First-principles data

With r2SCAN, we obtain for Cu3CdZn2Te6 (P3m1) a lowest zone-centre optic mode frequency (negative when imaginary) of 19.50 cm-1. Calculations on HfTiSe4 (P2/m) with rVV10 yield a lowest zone-centre optic mode frequency (negative when imaginary) of -82.91 cm-1. With PBEsol, we obtain for Ca2V2O7 (P-1) (-1.5% uniaxial strain along [010]) a lowest zone-centre optic mode frequency (negative when imaginary) of 59.08 cm-1, an ε_∞ (isotropic average) of 4.107 and an orientationally averaged refractive index in the long-wavelength limit of 2.027. With r2SCAN, we obtain for Al5P3As2 (I-4m2) a lowest zone-centre optic mode frequency (negative when imaginary) of 83.50 cm-1, an orientation-averaged phonon thermal conductivity at 300 K of 49.70 W/(m K), a lattice thermal conductivity κ_⊥ (normal to c) at 300 K of 59.15 W/(m K) and an average lattice thermal conductivity of the isotopically pure crystal at 300 K of 49.70 W/(m K). With r2SCAN, we obtain for YZnSn2 (P4/nmm) a lowest zone-centre optic mode frequency (negative when imaginary) of 50.42 cm-1. With HSE06, we obtain for Ca3SeC3 (P-6m2) (-1.5% strain applied along the [0001] axis) a lowest zone-centre optic mode frequency (negative when imaginary) of 88.94 cm-1. With r2SCAN+D3(BJ), we obtain for Bi2S2Se (R-3m) a lowest zone-centre optic mode frequency (negative when imaginary) of 42.42 cm-1, an orientation-averaged phonon thermal conductivity at 300 K of 2.353 W/(m K), a lattice thermal conductivity κ_⊥ (normal to c) at 300 K of 3.134 W/(m K), a c-axis phonon thermal conductivity κ_ph at T = 300 K of 0.789 W/(m K) and an average lattice thermal conductivity of the isotopically pure crystal at 300 K of 2.359 W/(m K). As measured, Bi2S2Se (Pnma) has a thermal conductivity of 0.72 W/(m K) (polycrystal, 98% dense, 295 K, less the electrons' part, laser flash). With MACE-MPA-0 (machine-learned potential), we obtain for AgTlSSe (I2_12_12_1) a lowest zone-centre optic mode frequency (negative when imaginary) of 36.76 cm-1.